Crystal  Space group  System  Method  Average volume per atom [Å³ per atom]  measured
K5Co2S6  C2/m  -  r²SCAN  28.9  -
NaHfReH6  P3m1  -  r²SCAN  10.5  -
AgGaSeS  P3_2  -  PBE  23.0  -
Cs3PdBi  Cmcm  -  r²SCAN+rVV10  45.3  -
ordered TbOI0.5Cl0.5  P4mm  -  optB86b-vdW  20.5  -
Ruddlesden-Popper K3Zn2F7  -  -  PBE  15.3  volume 14.54 Å³/atom (diffraction)
CsInBr4  I4_1/a  -  PBE  45.6  -
Ni4MnS4  P-42m  -  r²SCAN+rVV10  15.9  -
TiMn3Co4  Im-3m  -  r²SCAN  12.0  -
SrBe2N2  P4/mbm  -  r²SCAN  12.0  SrBe2N2 (I4/mcm): volume 11.93 Å³/atom (diffraction)
InGaTe2  R3m  -  r²SCAN  34.5  -
YbTe  F-43m  -  r²SCAN+rVV10  42.6  YbTe (Fm-3m): volume 32.25 Å³/atom (diffraction)
BaSrCeFeO6  I-4m2  -  r²SCAN  14.3  -
FeF2  Fddd  -  r²SCAN+U  13.6  FeF2 (P42/mnm): volume 12.16 Å³/atom (diffraction)
EuF2  P-62m  -  r²SCAN  14.6  EuF2 (Fm-3m): volume 16.23 Å³/atom (diffraction)
NH6B  Pmn2_1  -  PBE  9.1  volume 8.22 Å³/atom (200 K, diffraction)
Rb2NaTaS4  Fddd  -  r²SCAN  32.8  -
NiMn(PO4)F  C2/c  -  PBE+U  12.2  -
Lu11Ag9F42  P4/m  -  HSE06  13.8  -
Cs4NiAg2O2  P4_2/mmc  -  PBE  38.0  -
AlBN2  P2_1/c  -  r²SCAN  9.6  -
Rb2V2O3S2  C2/m  -  r²SCAN+rVV10  19.1  -
NaVWO6  Cm  -  r²SCAN  12.8  -
Mo2Cr3Si  P6_3/mmc  -  r²SCAN  12.8  -
LuOs2Ge2  I4/mmm  -  r²SCAN  17.4  -
KIrSe2  P63/mmc  -  PBE  23.5  -
NiMnF6  R-3  -  r²SCAN+rVV10  10.8  -
Cs3SbS4  Cmc2_1  -  r²SCAN  38.0  Cs3SbS4 (Pnma): volume 36.21 Å³/atom (298 K, diffraction)
Ti4Mn4H  P4/mmm  non-spin-polarized  r²SCAN  11.8  -
Mn2Fe2Co3Ni  P4/mmm  -  r²SCAN  11.8  -
TaBe2B5  P-4m2  -  r²SCAN  7.6  -
SrHg  Pm-3m  -  r²SCAN  31.2  volume 30.93 Å³/atom (diffraction)